Computed values

HISS run on YbIn3 (Pm-3m) finished: calculated band gap E_g = 0.0 eV
HSE12s run on La2NiSn4 (Amm2), (110) surface, 4.8 Å film finished: calculated band gap E_g = 0.0 eV
HSE06+D3 run on MoWS3Se (Pmn21, #31), atomically thin sheet, 2 layers finished: calculated band gap E_g = 1.8 eV
HSE03+SOC run on Hf2CN (P4/nmm, #129) finished: calculated band gap E_g = 0.0 eV
HSEsol run on Sr4SSe3 (Cmmm) finished: calculated band gap E_g = 3.0 eV
HSE06 run on GaRuSr (P4/nmm, #129), (101) surface plane, 7.5 Å film finished: calculated band gap E_g = 0.0 eV
HSE06 run on Pb2SeTe (I41/amd, #141), (100) surface plane, 6.3 Å film finished: calculated band gap E_g = 1.7 eV; vs experiment: bulk PbSe0.5Te0.5 (alloy, Fm-3m): band gap = 0.3 eV (300 K, optical gap)
HSE06 run on NiVGe (P21/m, #11), (001) surface plane, 20.1 Å film finished: calculated band gap E_g = 0.0 eV
r²SCAN+rVV10 run on lutetium scandate (LuScO3) (Pnma, #62), (100) surface plane, 5.6 Å film finished: calculated band gap E_g = 3.3 eV
rev-vdW-DF2 run on TiZr2Hf2Se10 (Cm, #8), atomically thin sheet, 2 layers finished: calculated band gap E_g = 0.2 eV
HSE03 run on SnLa5Te4 (I4/m, #87), (110) surface plane, 14.4 Å film finished: calculated band gap E_g = 0.0 eV
PBEsol run on TiRhSi (Pnma), (100) surface, 12.4 Å film finished: calculated band gap E_g = 0.0 eV
r²SCAN+rVV10 run on Cu4NiPtCo2 (P3m1, #156) finished: calculated band gap E_g = 0.0 eV
LDA run on SnPbTe2 (R-3m, #166), (11-20) surface plane, 6.7 Å film finished: calculated band gap E_g = 0.0 eV
HSE03 run on Ru5Hf4Y (P4/mmm, #123), (110) surface plane, 4.6 Å film finished: calculated band gap E_g = 0.0 eV
HSE06@PBE run on Sn2Zn2GeO8 (C2/m, #12), (100) surface plane, 15.6 Å film finished: calculated band gap E_g = 3.4 eV
r²SCAN+D3(BJ) run on Hf2TaS4Se2 (C2/m), sheet, 4 layers finished: calculated band gap E_g = 0.0 eV
HSEsol run on Co2NbScSb2 (Pmn21, #31) finished: calculated band gap E_g = 1.2 eV
MVS run on RuMo2Nb3, (010)-oriented film, about 14 Å thick ({110} on the underlying cubic axes) finished: calculated band gap E_g = 0.0 eV
HISS run on Zn2CaRb2Se4 (C2/m, #12), (010) surface plane, 8.2 Å film finished: calculated band gap E_g = 2.3 eV
rev-vdW-DF2 run on CsPdO6I (P312), (11-20) surface, 10.3 Å film finished: calculated band gap E_g = 0.3 eV
PBEsol run on Ni6MgAs4 (P-6m2, #187) finished: calculated band gap E_g = 0.0 eV
PBEsol run on PbCuHo (P63mc, #186), (11-20) surface plane, 4.6 Å film finished: calculated band gap E_g = 0.0 eV
HSE06 run on HgSbAs (P3m1, #156) finished: calculated band gap E_g = 0.0 eV
r²SCAN+D3(BJ)-ATM run on CdZn2Se3 (P31m), (10-10) surface, 6.1 Å film finished: calculated band gap E_g = 2.4 eV
r²SCAN-L run on Ru2CrV (P4/mmm, #123) finished: calculated band gap E_g = 0.0 eV
HSEsol+SOC run on PdIr2Si2 (P4/mbm, #127), (100) surface plane, 7.0 Å film finished: calculated band gap E_g = 0.0 eV
PBEsol run on La2RhPdGe4 (Amm2) finished: calculated band gap E_g = 0.0 eV
HSE06 run on In6Pd4Sr (I-42m, #121) finished: calculated band gap E_g = 0.0 eV
PBEsol run on SnGa2AuSr (Imm2, #44), (100) surface plane, 4.4 Å film finished: calculated band gap E_g = 0.0 eV
vdW-DF run on Sn2CaK2S4 (C2/m, #12), (010) surface plane, 6.0 Å film finished: calculated band gap E_g = 2.0 eV
HSE12s run on Ir2TaScCa (I-4m2, #119) finished: calculated band gap E_g = 0.0 eV